DFT results

[r2SCANh] Eu2O6S (C2/c): magnetization M = 1.33 Bohr magnetons per atom
[SCAN] kosmochlor (CrNaO6Si2): magnetization M = 0.30 Bohr magnetons per atom
[r2SCAN0] orthorhombic La4Ni3O10 (Cmce): magnetization M = 0.24 Bohr magnetons per atom
[BLYP] rock-salt NTi: magnetization M = 0.00 Bohr magnetons per atom
[HSE06+D3] TbFeO3 (Pnma) (remark: in its own antiferromagnetic order; 4f moments left out): magnetization M = 0.00 Bohr magnetons per atom
[PBE+D3] hcp Tm (P63/mmc) (remark: 4f moments left out): magnetization M = 0.00 Bohr magnetons per atom [observed: saturation moment per atom = 7.14 μB (low-temperature saturation magnetization)]
[r2SCANh] orthoferrite SmFeO3 (Pnma) (remark: in its own antiferromagnetic order; 4f moments left out): magnetization M = 0.00 Bohr magnetons per atom [observed: saturation moment per atom = 0.0082 μB (orthoferrite, in a saturating field, weak ferromagnetic moment of canted antiferromagnet)]
[BLYP] TiFe (Pm-3m): magnetization M = 0.00 Bohr magnetons per atom